DFT results

Formula & Space group & System & Functional & Remark & Result & experimental value \\
\hline
CdIn$_{2}$GeP$_{4}$ & I$\bar{4}$2m, #121 & - & PBEsol & - & calculated min. direct gap 0.699 eV & - \\
wolframite-type MgWO$_{4}$ & P2/c, #13 & - & HSE06 & - & volume per atom 10.9 Å³/atom & volume 11.00 Å³/atom (diffraction) \\
KIrTe2 & P-3m1 & - & HSE06 & - & second-order elastic constant C$_{33}$ 62.89 GPa; second-order elastic constant C$_{44}$ 23.18 GPa; Poisson's ratio (Voigt–Reuss–Hill average) 0.252; longitudinal acoustic velocity (polycrystalline average) 3.563 km s⁻¹; transverse elastic wave velocity in the polycrystal 2.050 km s⁻¹; elastic-constant Debye temperature T$_{D}$ 223.0 K & - \\
CsAsO$_{2}$ & P3$_{1}$21, #152 & - & r²SCAN & - & harmonic mean of the directional hole effective masses 0.782 m_e & - \\
CrRu$_{8}$ & I4/mmm, #139 & - & r²SCAN & - & mean density of states in a window of roughly ±0.2 eV centred on E$_{F}$ 1.102 states/eV per atom; Voigt–Reuss–Hill shear modulus 174.0 GPa; aggregate Young's modulus Y (VRH) 442.9 GPa; second-order elastic constant C$_{11}$ 601.8 GPa; second-order elastic constant C$_{12}$ 121.0 GPa; second-order elastic constant C$_{13}$ 251.6 GPa & - \\
Ni$_{2}$AgS$_{4}$ & P2/m, #10 & -2.4% biaxial strain in the (001) plane & rMS-RPBEl & - & calculated band gap 0.00 eV & - \\
MgCdZn$_{4}$S$_{2}$Se$_{4}$ & P1, #1 & - & r²SCAN & - & formation energy per atom -0.97 eV/atom & - \\
In$_{8}$Ga$_{3}$ & C2/m, #12 & - & optB88-vdW & doubtful: the k-mesh, or the interpolation on it, may be too coarse & mean density of states in a window of roughly ±0.4 eV centred on E$_{F}$ 0.420 states/eV per atom & - \\
CoCu & Cmmm, #65 & at 2 GPa & PBEsol & - & mean density of states in a window of roughly ±0.2 eV centred on E$_{F}$ 1.019 states/eV per atom; average band velocity magnitude at E$_{F}$ 3.145 10⁵ m/s; spin polarization near the Fermi level -66.45 %; largest local spin magnetic moment μ$_{spin}$ 1.530 μB; ΔH relative to P3m1 140.1 meV atom⁻¹ & - \\
Ag$_{9}$Cu & P4/m, #83 & -3% biaxial strain in the (100) plane & N12 & - & mean density of states in a window of roughly ±0.2 eV centred on E$_{F}$ 0.272 states/eV per atom & - \\
BeHgPbSe$_{4}$ & I$\bar{4}$, #82 & - & HSE06 & - & calculated band gap 0.86 eV & - \\
Li$_{3}$CuBr$_{6}$ & R3, #146 & - & PBEsol+DMFT & - & maximum PM-phase persistent d-shell moment 0.045 μB; maximum short-time (τ = 0) d-shell moment 0.329 μB; effective mass enhancement 1.004 & - \\
Cu5Co3PtNi & P4mm & - & EAM (force field) & without LO-TO splitting & highest Γ-point phonon frequency 296 cm^-1 & - \\
Ga$_{6}$IrTeSe & P$\bar{6}$2m, #189 & - & LDA & doubtful: it includes the strain energy of another functional's geometry & E − E(P$\bar{6}$2c ordering) 0.415 meV atom⁻¹ & - \\
AgMnTe$_{2}$ & R3m, #160 & - & SCAN & not the ground state & calculated band gap 0.00 eV & - \\
PF3 & P63 & - & r2SCAN+D3(BJ) & doubtful & effective mass of electrons 2.39 m_e & - \\
CuGa$_{2}$PSe$_{2}$ & I$\bar{4}$m2, #119 & - & LDA & doubtful: the gap is so narrow that the bands may be crossed or inverted & calculated band gap 0.12 eV & - \\
Rb$_{2}$Cu$_{2}$TiS$_{4}$ & P4$_{2}$/mcm, #132 & +0.5% biaxial strain in the (001) plane & PBEsol & - & strain energy 0.207 meV atom⁻¹; average of the two in-plane principal stresses (tension taken as positive) 0.430 GPa & - \\
W2Mo2Ni & P1 & +0.75% biaxial strain in the (001) plane & EAM (force field) & - & strain energy 2.148 meV atom⁻¹; average of the two in-plane principal stresses (tension taken as positive) 3.047 GPa & - \\
Sc$_{2}$BiSb & P3m1, #156 & P3m1 order with 12% unlike pairs & HSE06 & - & calculated band gap 0.00 eV & - \\
Ag2SnGeSi2P6 & P1 & P1 order with 57% unlike pairs & PBEsol & - & formation energy per atom -0.05 eV/atom & - \\
TaTiCo2 & P21/m & - & MACE-MPA-0 (machine-learned potential) & - & formation energy per atom -0.29 eV/atom & - \\
Mg4Zn2S3Te3 & P3m1 & on the lattice of Cd4Zn2S3Te3 & PBEsol & - & elastic-constant Debye temperature T$_{D}$ 250.7 K & - \\
CdInBr$_{3}$ & Pnma, #62 & - & r²SCAN & - & effective mass of electrons 0.71 m_e & - \\